First-principles data

[PBEsol] monoclinic Hg₃ZnSe₂TeS (space group Pm, monoclinic): volumetric mass density = 7.373 g/cm^3, mean distance to the closest neighbouring atom = 2.548 Å, lattice constant a = 7.400 Å, b = 4.275 Å, unit cell dimension c = 7.445 Å, lattice angle β of the conventional cell = 109.7 degrees
[PET-OMat-S (machine-learned potential)] monoclinic MgP₂TiS₆ (space group C2, monoclinic), freestanding sheet, 1 layer (remark: not the ground state; doubtful: it includes the strain energy of another functional's geometry): cleaving energy = -0.11 J m⁻²
[r2SCAN+rVV10] triclinic MnBi₂Se₂Te₂ (space group P1, triclinic), I-for-Se substitution (next to 3 Bi), 1 in 8 (remark: doubtful: it includes the strain energy of another functional's geometry): ΔE_sub = 0.69 eV
[HSEsol] hexagonal Zn₃SSe₂ (space group P6₃mc, hexagonal), (101̄0)-oriented surface, 6.9 Å film: E_vac − E_VBM = 6.42 eV
[RPBE] TiSiC2 (space group P3m1), Al substituting for Ti, 1 in 9 (remark: doubtful: it includes the strain energy of another functional's geometry): ΔE_sub = 1.29 eV
[PBEsol] monoclinic PdNiGeSi (space group P2₁/m, monoclinic), (010)-oriented surface, 3.4 Å film: mean distance to the closest neighbouring atom = 2.253 Å, separation of the film's two opposite outermost atomic planes = 3.066 Å, minimum atomic pair distance r_min = 2.178 Å
[PBE] trigonal Al₂NP (space group P3m1, trigonal), (112̄0)-oriented surface, 7.0 Å film: specific surface energy = 0.35 J m⁻²
[PBE] chalcopyrite CuGaS₂, (110)-oriented surface, 7.6 Å film: calculated band gap = 1.35 eV [measured: bulk CuGaS2 (chalcopyrite, I-42d): band gap = 2.43 eV]
[LDA] In (space group P63/mmc), (0001) surface, 8.1 Å film: electronic density of states near the Fermi level (within about 0.2 eV) = 0.491 states/eV per atom
[MACE-MPA-0 (machine-learned potential)] hexagonal Y₃LuHf₈Zr₄ (space group P6̄m2, hexagonal): bulk elastic modulus = 80 GPa
[revPBE] monoclinic Fe₄Ni₃PdB₈ (space group Cm, monoclinic): enthalpy of formation = -0.26 eV per atom
[HSE06] In₂AlGaSe₄, freestanding sheet: E_vac − E_VBM = 5.81 eV